Simulation summary

## wurtzite ZnS (P63mc)
Stillinger-Weber (force field) results
lowest zone-center optical phonon frequency (negative if imaginary): 85.19 cm-1

## Bi<sub>3</sub>SbS<sub>3</sub>Te<sub>3</sub>, two-dimensional structure
HSE06@PBE results
remark: doubtful
EA: 4.71 eV

## tetragonal ordered Cd<sub>0.5</sub>Hg<sub>0.5</sub>O (P4/mmm)
DFT (PBE) results
average volume per atom: 14.4 Å³ per atom
experiment: Cd0.5Hg0.5O (C2/m): volume 15.04 Å³/atom (diffraction)

## Al<sub>2</sub>BN<sub>3</sub>, two-dimensional structure
HSE06@PBE results
valence band maximum below the vacuum level: 6.19 eV

## cubic ordered Si<sub>0.625</sub>Ge<sub>0.375</sub> (P-43m), -2.4% (111) biaxial strain
revPBE results
hole effective mass m<sub>h</sub>* harmonically averaged over directions: 0.187 m_0

## trigonal ScLuAl<sub>2</sub>O<sub>6</sub> (P-3m1), [0001], [1-100] shear strain component = +1.5%
DFT (PBEsol) results
calculated electronic band gap: 3.74 eV

## rocksalt TiN (Fm-3m)
DFT-LDA results
DOS near E<sub>F</sub> (about ±0.2 eV): 0.395 states/eV per atom
average v<sub>F</sub>: 7.418 10⁵ m/s

## orthorhombic WRuCuAl (Pmmm), at p = 5 GPa
MACE-MPA-0 (machine-learned potential) results
average volume per atom: 14.0 Å³ per atom

## trigonal K<sub>2</sub>TiF<sub>6</sub> (P-3m1)
DFT-LDA results
calculated min. direct gap: 5.012 eV

## monoclinic Fe<sub>2</sub>GaSb (P2<sub>1</sub>)
DFT (PBE) results
average volume per atom: 14.7 Å³ per atom

## tetragonal K<sub>4</sub>HF<sub>3</sub> (P4/mmm)
PBE+D3(BJ) results
effective mass of electrons: 0.65 m_0

## monoclinic Pt<sub>3</sub>NiGeSi<sub>3</sub> (Pm)
DFT (PBE) results
minimum first-shell coordination distance d<sub>min</sub> of Ge: 2.453 angstrom
maximum first-shell Ge–neighbour separation r<sub>max</sub>: 2.815 angstrom

## monoclinic Mn<sub>2</sub>IrCo (C2/m), +3% equibiaxial strain in (001), other strain components zero
PET-OMat-S (machine-learned potential) results
remark: not the ground state
E<sub>strained</sub> − E<sub>unstrained</sub>: 12.57 meV per atom
average of the two in-plane principal stresses (tension taken as positive): 6.436 GPa

## GeSe, two-dimensional structure, under an in-plane biaxial strain of +0.75%
r2SCAN+rVV10 results
effective mass of electrons: 0.19 m_0

## orthorhombic Si<sub>3</sub>GeSn<sub>2</sub> (Imm2), +2% (001) biaxial strain
RPBE results
remark: doubtful
DOS near E<sub>F</sub> (about ±0.2 eV): 0.052 states/eV per atom

## InAlPAs (Pmm2), -1% uniaxial strain along [100]
DFT (PBEsol) results
remark: doubtful
effective mass of electrons: 0.10 m_0

## tetragonal ordered BaTi<sub>0.5</sub>Zr<sub>0.5</sub>O<sub>3</sub> (P4/mmm)
r2SCAN meta-GGA results
average volume per atom: 13.8 Å³ per atom

## tetragonal CdAs<sub>2</sub> (I4<sub>1</sub>22), +1% (001) biaxial strain
PBEsol+D3(BJ) results
calculated electronic band gap: 0.36 eV
experiment: unstrained CdAs2 (I4122): band gap 1.0 eV (approximate value, crystalline)

## Cd3SSeTe (P3m1)
DFT (PBEsol) results
bulk modulus B: 50 GPa

## monoclinic Co<sub>3</sub>NiSi<sub>8</sub> (C2/m)
DFT (PBEsol) results
length of lattice vector a: 12.48 angstrom
b-axis lattice constant: 3.764 angstrom
cell length c: 6.519 angstrom
density ρ: 5.068 g cm⁻³
mean NN distance: 2.294 angstrom
conventional unit-cell parameter β: 100.1 deg

## orthorhombic SnO (Cmc2<sub>1</sub>), at p = 6 GPa
DFT-LDA results
remark: doubtful
effective mass of electrons: 0.19 m_0

## NiO, two-dimensional structure, under an in-plane biaxial strain of +1%
DFT (PBE) results
work function Φ: 4.92 eV

## ilmenite-type SnMnO3 (R-3), at 5 GPa
r2SCAN+rVV10 results
calculated electronic band gap: 0.69 eV

## tetragonal Co<sub>2</sub>YSi<sub>2</sub> (I4/mmm)
DFT (PBEsol) results
DOS near E<sub>F</sub> (about ±0.2 eV): 0.583 states/eV per atom